DFT results

formula; symmetry; system; method; remark; result; experiment
NiZr4Si; I422; -; DFT (r2SCAN); -; product of resistivity and electron mean free path along the c direction 13.84 10⁻¹⁶ Ω m²; -
TlMgAlCl6; P312; -; hybrid DFT (HSE06); -; compression modulus 21 GPa; -
CsCl-type CsI; -; at 0.5 gigapascals; vdW-DF; -; atomic volume 48.2 A^3/atom; CsI (Pm-3m) at ambient pressure: volume 47.62 Å³/atom (diffraction)
Zr3C2; C2/m; -; HISS+SOC; -; calculated band gap 0.00 eV; -
RbGaGe; P63/mmc; -; DFT-PBEsol; without LO-TO splitting; highest Γ-point phonon frequency 265 cm^-1; -
scheelite-type VScO4; I4_1/a; (001)-plane biaxial strain: +1.5%, cell clamped out of plane; r2SCAN+rVV10; -; "energy relative to the unstrained structure 6.469 meV atom⁻¹; ⟨σ_∥⟩ (tension positive) 6.439 GPa"; -
Al7InN5P3; Pm; -; MACE-MPA-0 (machine-learned potential); -; compression modulus 129 GPa; -
YInO3; P63/mmc; on the lattice of LaInO3; DFT-PBEsol; without LO-TO splitting; highest Γ-point phonon frequency 565 cm^-1; unstrained YInO3 (P63cm): highest zone-centre phonon 611 cm⁻¹ (powder, 295 K, Raman)
Ga3AlN4; R3m; -; MACE-MPA-0 (machine-learned potential); -; lowest Γ-point phonon frequency excluding acoustic modes (imaginary reported as negative) 97.91 cm^-1; -
ordered In0.5Al0.5Cl3; C2; (001)-plane biaxial strain: +1%, cell clamped out of plane; M06-SX; -; calculated direct gap E_g,dir 5.741 eV; -
SrO; P6_3/mmc; -; r2SCAN+D3(BJ); -; max. Γ phonon freq. (computed cell) 486.9 cm^-1; -
NbNi; P2_1/m; same cell size and shape as NiHf; BEEF-vdW; without LO-TO splitting; highest Γ-point phonon frequency 220 cm^-1; -
VCdI4; C2/m; -; vdW-DF2; -; calculated band gap 0.42 eV; -
TaAu5; C2/m; -; MACE-MPA-0 (machine-learned potential); "doubtful: it relaxed to a cell whose proportions differ from the given one's by over 8%; without LO-TO splitting"; highest Γ-point phonon frequency 144 cm^-1; -
Heusler InPd2Mg; -; -; PET-OMat-S (machine-learned potential); -; atomic volume 17.1 A^3/atom; -
Ba2LaTaO6; R-3; -; DFT (r2SCAN); -; lowest Γ-point phonon frequency excluding acoustic modes (imaginary reported as negative) 31.26 cm^-1; -
W3Nb; Immm; at 2 gigapascals; HISS; -; calculated band gap 0.00 eV; -
CdHg3Se2Te2; R3m; -; DFT (r2SCAN); -; enthalpy of formation -0.32 eV/atom; -
Cu2NiPt; P4/mmm; -; DFT (LDA); -; enthalpy of formation -0.06 eV/atom; -
KRbO; R-3m; -; hybrid DFT (HSE06); -; calculated direct gap E_g,dir 3.086 eV; -
NbTaAl2O8; Immm; -; DFT (r2SCAN); -; enthalpy of formation -3.09 eV/atom; -
Mn3Ti2Gd; P4/mmm; -; DFT-PBEsol; not the ground state; atomic volume 14.8 A^3/atom; -
MoB3; R-3m; +2.4% (0001) biaxial strain; DFT (r2SCAN); -; "near-Fermi-level density of states (DOS, window half-width ≈ 0.2 eV) 0.116 states/eV per atom; energy relative to the unstrained structure 19.40 meV atom⁻¹; ⟨σ_∥⟩ (tension positive) 13.69 GPa"; -
CdHg4SeTe4; R3m; -; r2SCAN+rVV10; -; atomic volume 33.6 A^3/atom; -
Zn4Cd2S3Se3; P3m1; -0.5% (10-10) biaxial strain; PET-OMAD-S (machine-learned potential); -; lowest Γ-point phonon frequency excluding acoustic modes (imaginary reported as negative) 27.54 cm^-1; -
LaRhGe; P-6m2; -; hybrid DFT (HSE06); -; "near-Fermi-level density of states (DOS, window half-width ≈ 0.2 eV) 0.682 states/eV per atom; Fermi velocity averaged over the Fermi surface 4.726 10⁵ m/s"; -
ordered GaSb0.25As0.75; Cm; -; optPBE-vdW; -; atomic volume 25.6 A^3/atom; -
SnGa2Sr3Si; Imm2; [001]–[100] shear strain: +2.25%; hybrid DFT (HSE06); -; calculated band gap 0.00 eV; -
BiAuRb2; Cmcm; same cell size and shape as Rb2AgBi; hybrid DFT (HSE06); without LO-TO splitting; highest Γ-point phonon frequency 144 cm^-1; -
PtGe; C2/m; at 2 gigapascals; HSE12; -; atomic volume 17.6 A^3/atom; PtGe (Pnma) at ambient pressure: volume 16.08 Å³/atom (diffraction)
BaSb2O6; C2/m; -; HISS; -; electron band mass 0.45 m_e; -
MnFe2Co3; P4/mmm; +2.4% biaxial strain in the (110) plane; MEAM (force field); -; "energy relative to the unstrained structure 14.56 meV atom⁻¹; ⟨σ_∥⟩ (tension positive) 7.983 GPa"; -